Q: What does r2SCAN+rVV10 give for tetragonal scheelite VBiO4 (-3% biaxial strain in the (110) plane)?
A: The volume is 12.2 Å³ per atom.
Measurements on unstrained VBiO4 (Pbcn) find a volume of 13.51 Å³/atom (diffraction).

Q: What does MS-PBEl give for AlCaAsO (#186)?
A: The mean electron mass is 0.32 electron masses.

Task: estimate the DFT-PBEsol result for RbYIn2F6 (R3) (at 6 GPa).
Answer: lattice constant a 6.471 Å, lattice constant c 14.05 Å, density 5.066 g/cm³, mean distance to the nearest neighbour 2.262 Å, shortest distance from F to its first shell of neighbours 2.123 Å and longest distance from F to its first shell of neighbours 2.384 Å

Q: What does DFT (LDA) give for CuNa4KO2Se (#123) (-3% uniaxial strain along [001])?
A: The calculated band gap is 1.72 eV.

Q: What does DFT-PBEsol give for CuRu2Ta (#119)?
A: The lowest optical phonon at the zone centre (negative if imaginary) is 108.2 cm⁻¹.

Task: estimate the HSE12 result for GaZnY (#186) (at 12 GPa).
Answer: volume 17.9 Å³ per atom

Task: estimate the DFT-HSE06 result for CaIrGa3 (I4mm) (on the lattice of CaIrSn3) (remark: doubtful: a control may not isolate what it is meant to, or may not be quite as described).
Answer: density of states within about 0.2 eV of the Fermi level 0.400 states/eV per atom

Task: estimate the HSE12s result for Zn2Rh2LaB (#123).
Answer: volume 16.4 Å³ per atom